DFT results

Mg3NP (Pm-3m) was studied in PBEsol, where its volume equals 14.3 Å³ per atom.

MgS (magnesium sulfide) (P4/nmm) was studied in MACE-MPA-0+D3(BJ) (machine-learned potential) (remark: doubtful: it relaxed to a cell whose proportions differ from the given one's by over 8%), where its volume equals 18.6 Å³ per atom. Measurements on MgS (Fm-3m) find a volume of 17.61 Å³/atom (diffraction).

BiTaSe4 (I41/a) was studied in HSE06, where its volume equals 27.4 Å³ per atom.

Within LDA, Bi2Br4ICl (Cm) is found to have a volume of 33.8 Å³ per atom.

fluorite-type PtSn2 (Fm-3m) (-2.4% biaxial strain in the (110) plane) was studied in r2SCAN, where its volume equals 22.3 Å³ per atom. In the lab, unstrained PtSn2 (Fm-3m) shows a volume of 22.25 Å³/atom (diffraction).

Within LDA, TlSe-type InGaTe2 (I4/mcm) (at 1 GPa) is found to have a volume of 27.3 Å³ per atom.

CsInH4 (cesium indium hydride) (F-43m) was studied in r2SCAN, where its volume equals 23.1 Å³ per atom.

ordered Sc0.5In0.5N (R-3m) (+2.4% biaxial strain in the (0001) plane) was studied in r2SCAN, where its volume equals 12.5 Å³ per atom.